1. GaAgCs₂Cl₆ (space group P3̄m1, trigonal), [0001] axis strained uniaxially by +1.6%: PBE lowest q = 0 optical phonon frequency ν_opt (minus sign if imaginary) 31.51 cm⁻¹
2. AlB₂N₂P (space group P3m1, trigonal): MACE-MPA-0 (machine-learned potential) lowest q = 0 optical phonon frequency ν_opt (minus sign if imaginary) 182.2 cm⁻¹
3. NbSnSr₂O₆ (space group P4/mmm, tetragonal): SevenNet-l3i5 (machine-learned potential) B0 148 GPa
4. CrNb₄TaN₆ (space group P3m1, trigonal), [112̄0] axis strained uniaxially by +1.6%: r2SCAN cell parameter a 2.927 Å, lattice constant c 16.89 Å, ρ_calc 9.038 g/cc, average nearest-neighbor distance 2.183 Å, shortest Nb nearest-neighbour distance 2.198 Å, longest Nb–X distance (X = first-shell neighbor) 2.238 Å
5. Mn₂OS (space group R3̄m, rhombohedral), magnetic ordering: ferromagnetic: LDA DOS near EF (about ±0.4 eV) 0.534 states/eV per atom, spin polarization around the Fermi energy -0.79 %, maximum local spin moment 3.990 μB
6. Y₄PS₃ (space group Pm3̄m, cubic): PBE B0 93 GPa
7. zinc-blende CrP: PBE volume 19 Å^3/atom [observed: CrP (Pnma): volume = 12.47 Å³/atom (diffraction)]
8. ordered PbZr₀.₅Ti₀.₅O₃ (space group I4/m, tetragonal), under biaxial strain of -1% in the (110) plane: PET-OMat-S (machine-learned potential) volume 13 Å^3/atom
9. K4PtPd (space group R-3m): PBEsol B0 14 GPa
10. TiO2-II (space group Pbcn), +2% uniaxial strain along [010], other dimensions held: Buckingham (force field) strain energy 4.290 meV atom⁻¹, uniaxial stress (+ tensile, − compressive) 6.729 GPa
11. CuPtCo (space group P3m1, trigonal): MACE-MPA-0 (machine-learned potential) (remark: without LO-TO splitting) highest optical phonon frequency at Γ 234 cm⁻¹
12. Sb4Ga3BN8 (space group Pm): PBE reciprocal of the direction-averaged inverse hole effective mass 0.761 mₑ
13. ZnGaInO₄ (space group R3m, rhombohedral), [0001] axis strained uniaxially by -1%: PET-OMat-S (machine-learned potential) volume 12 Å^3/atom
14. GaScCu₂O₄ (space group P3̄m1, trigonal): WC volume 12 Å^3/atom
15. ordered In₀.₅Al₀.₅N (space group P3m1, trigonal), under +1.2% shear between [11̄00] and [0001]: HSE06@PBE calculated Eg^dir 1.242 eV [observed: In0.5Al0.5N (alloy, wurtzite, P63mc): optical gap = 2.56 eV (film, sputtered on sapphire, degenerate n-type 10^20-10^21 cm-3, Burstein-Moss shifted)]
16. InScNAs (space group P3m1): PET-OMAD-S (machine-learned potential) volume 20 Å^3/atom
17. Al₂Ga₂N₃As (space group Cm, monoclinic): SevenNet-0 (machine-learned potential) ΔEf -0.4 eV atom⁻¹
18. ZrTiTe4, sheet, +2.4% biaxial strain in its plane: PBEsol work function φ 5.0 eV
19. MoW₂O₉ (space group Cmmm, orthorhombic), [001] axis strained uniaxially by +1.5%: PBE volume 14 Å^3/atom
20. Hg₂MgS₃ (space group Pmn2₁, orthorhombic): PBEsol ρ_calc 5.905 g/cc, average nearest-neighbor distance 2.493 Å, cell parameter a 4.122 Å, lattice constant b 12.27 Å, lattice constant c 5.802 Å, average distance from the Hg site to its 4 nearest neighbors 2.545 Å
21. FeCo3 (space group Cmmm), +2.25% uniaxial strain along [001]: PBEsol DOS near EF (about ±0.2 eV) 1.077 states/eV per atom, average band velocity magnitude at EF 2.917 10⁵ m/s, spin polarization around the Fermi energy -61.12 %, maximum local spin moment 2.467 μB, strain energy 3.945 meV atom⁻¹, uniaxial stress (+ tensile, − compressive) 5.165 GPa
22. CsLiH4SO5 (space group Cm), +1.5% biaxial strain in the (001) plane: PBE calculated Eg^dir 4.838 eV
23. ordered AlAs₀.₅Sb₀.₅ (space group R3m, rhombohedral): PBE lowest q = 0 optical phonon frequency ν_opt (minus sign if imaginary) 59.99 cm⁻¹
24. BiSbTe₃ (space group Cm, monoclinic), ordered Cm structure with 41% unlike-atom pairs: PET-OMat-S+D3(BJ) (machine-learned potential) ΔEf -0.2 eV atom⁻¹
25. TiSrO₃ (space group P6₃/mmc, hexagonal): HSE06 calculated Eg^dir 3.221 eV [observed: TiSrO3 (Pm-3m): smallest direct gap = 3.85 eV (spectroscopic ellipsometry at room temperature)]
26. TlNi₂PbF₉ (space group C2/c, monoclinic): PBE+U ΔEf -2.3 eV atom⁻¹
27. ordered Ba₀.₅Sr₀.₅RuO₃ (space group Amm2, orthorhombic), under biaxial strain of +1.5% in the (100) plane: PBE volume 13 Å^3/atom
28. ordered Mg₀.₅Zn₀.₅O (space group P3m1, trigonal), [0001] axis strained uniaxially by -2%: SevenNet-l3i5 (machine-learned potential) (remark: without LO-TO splitting) highest optical phonon frequency at Γ 513 cm⁻¹
29. beta-Si₃N₄, under biaxial strain of -1% in the (101̄0) plane: SevenNet-0+D3(BJ) (machine-learned potential) strain energy 2.969 meV atom⁻¹, mean in-plane stress (negative in compression) -4.595 GPa
30. MoZrC₂ (space group P4/mmm, tetragonal), under biaxial strain of -0.75% in the (001) plane: PET-OMAD-S (machine-learned potential) volume 11 Å^3/atom
31. hexagonal GaN: GFN1-xTB (tight binding) volume 13 Å^3/atom [observed: volume = 11.52 Å³/atom (diffraction)]
32. V₂ScK₂CsO₈ (space group P3̄m1, trigonal), uniaxial [112̄0] strain of -3%, laterally clamped: PBE average nearest-neighbor distance 1.990 Å, shortest Cs nearest-neighbour distance 3.174 Å, longest Cs–X distance (X = first-shell neighbor) 3.412 Å